According to optB88-vdW, hexagonal Hf<sub>3</sub>As<sub>2</sub>S<sub>3</sub> (space group P-62m) has a volume per atom of 20.7 Å³/atom.
At the SevenNet-l3i5 (machine-learned potential) level, tetragonal NiCo<sub>5</sub>Pt<sub>8</sub>Fe<sub>2</sub> (space group I-42m) shows a volume per atom of 13.3 Å³/atom.
According to DFT-PBE, rhombohedral GaInN<sub>2</sub> (space group R3m) has a volume per atom of 13.9 Å³/atom.
Experiment gives RhY (Pm-3m) a volume of 19.77 Å³/atom (diffraction). According to DFT-PBEsol, B2 RhY has a volume per atom of 19.4 Å³/atom.
At the DFT-PBEsol level, CoOs5 (space group R32) shows a volume per atom of 13.3 Å³/atom.
According to MACE-MPA-0 (machine-learned potential), orthorhombic Zr<sub>2</sub>SrBaO<sub>6</sub> (space group Imm2) has a volume per atom of 14.9 Å³/atom.
Experimentally, SiC (F-43m) has a volume of 10.35 Å³/atom (diffraction). At the DFT (LDA) level, 3C-SiC (space group F-43m) shows a volume per atom of 10.1 Å³/atom.
At the PET-OMAD-S (machine-learned potential) level, monoclinic Al<sub>2</sub>Ga<sub>2</sub>InAs<sub>5</sub> (space group Cm) shows a volume per atom of 23.8 Å³/atom.
In the lab, Tc (P63/mmc) shows a volume of 14.30 Å³/atom (diffraction). According to WC, fcc Tc has a volume per atom of 14.2 Å³/atom.
According to GFN1-xTB (tight binding), PbSiGe3C5 (space group R3m) has a volume per atom of 13.0 Å³/atom.
According to rigid-ion Morse (force field), tetragonal GeSiO<sub>4</sub> (space group I4<sub>1</sub>md) has a volume per atom of 8.9 Å³/atom.
According to PET-OMat-S (machine-learned potential), monoclinic Al<sub>5</sub>Cu<sub>3</sub>Ni<sub>2</sub> (space group Cm) has a volume per atom of 13.5 Å³/atom.
At the DFT-PBE level, Y2InGaAl2N6 (space group P1) shows a volume per atom of 13.8 Å³/atom.
At the DFT-PBEsol level, monoclinic Ga<sub>2</sub>AlAu<sub>3</sub>Te<sub>6</sub> (space group Cm) shows a volume per atom of 30.2 Å³/atom.
When Bi (R-3m) is measured, the volume is 35.38 Å³/atom (diffraction). According to MACE-MPA-0 (machine-learned potential), α-Bi has a volume per atom of 37.0 Å³/atom.
Experimentally, Ni (Fm-3m) has a volume of 10.94 Å³/atom (293 K, diffraction). According to DFT (LDA), cubic Ni (space group Fm-3m) has a volume per atom of 10.1 Å³/atom.
At the DFT-PBEsol level, tetragonal SnSiGe<sub>2</sub> (space group P-4m2) shows a volume per atom of 24.6 Å³/atom.
At the DFT-PBE level, triclinic SnSiGeO<sub>6</sub> (space group P1) shows a volume per atom of 15.2 Å³/atom.
At the rigid-ion Morse (force field) level, rhombohedral SnZn<sub>2</sub>SiO<sub>6</sub> (space group R3) shows a volume per atom of 9.9 Å³/atom.
At the DFT-PBEsol level, monoclinic Mg<sub>5</sub>PbTeSSe<sub>4</sub> (space group Cm) shows a volume per atom of 28.4 Å³/atom.
Measurements on SiO2 (P3221) find a volume of 13.03 Å³/atom (diffraction). According to DFT-r2SCAN, seifertite (SiO<sub>2</sub>) has a volume per atom of 7.7 Å³/atom.
In experiments on CoSi2 (Fm-3m), the volume is 12.87 Å³/atom (diffraction). According to DFT (LDA), fluorite-type CoSi2 (space group Fm-3m) has a volume per atom of 12.2 Å³/atom.
Experimentally, CuSn (P63/mmc) has a volume of 19.33 Å³/atom (diffraction). At the PET-OMat-S (machine-learned potential) level, NiAs-type CuSn shows a volume per atom of 19.4 Å³/atom.
As measured, Au (Fm-3m) has a volume of 16.96 Å³/atom (diffraction). According to DFT-r2SCAN, fcc Au has a volume per atom of 17.6 Å³/atom.